Calculations on tetragonal Ca<sub>2</sub>Cl<sub>2</sub>CuO<sub>2</sub> [#139] with r²SCAN (remark: without LO-TO splitting) yield a top zone-centre optical mode of 630 cm^-1. Measurements on Ca2Cl2CuO2 (I4/mmm) find a highest zone-centre phonon of 612.4 cm⁻¹ (powder, infrared absorption). With r2SCAN with spin–orbit coupling, we obtain for conduction electrons in tetragonal Ga<sub>2</sub>MgTe<sub>4</sub> [#82] a peak relaxation-time-normalized power factor at 300 K with S at least 100 μV K⁻¹ in absolute value of 6.6 ×10¹⁰ W/(m K² s) and a peak relaxation-time-normalized power factor at 600 K with S at least 100 μV K⁻¹ in absolute value of 31 ×10¹⁰ W/(m K² s). Calculations on triclinic C<sub>2</sub>CuF<sub>6</sub>O<sub>6</sub>S<sub>2</sub> [#2] with r2SCAN+rVV10 yield a shortest C–F bond length of 1.33 Å, a shortest S–O bond length of 1.44 Å and a shortest Cu–O bond length of 1.96 Å. Calculations on hexagonal Ag<sub>2</sub>AsBa<sub>2</sub>P [#187] with r2SCAN+rVV10 and r2SCAN yield an orientationally averaged clamped-ion permittivity of 11.57.